Simulation summary

* Ag$_2$(HF)$_2$(HF$_2$)F$_2$ (space group No. 15): r²SCAN volume per atom 14.7 A^3/atom
* Ti$_2$Fe$_{21}$B$_6$ (space group No. 225): r²SCAN volume per atom 10.6 A^3/atom
* TlAgInBr$_5$ (space group No. 15): r²SCAN+rVV10 volume per atom 33.3 A^3/atom
* Na$_2$Si$_2$O$_5$ (space group No. 60): r²SCAN volume per atom 13.4 A^3/atom; vs experiment: Na2Si2O5 (P21/c): volume 12.80 Å³/atom (diffraction)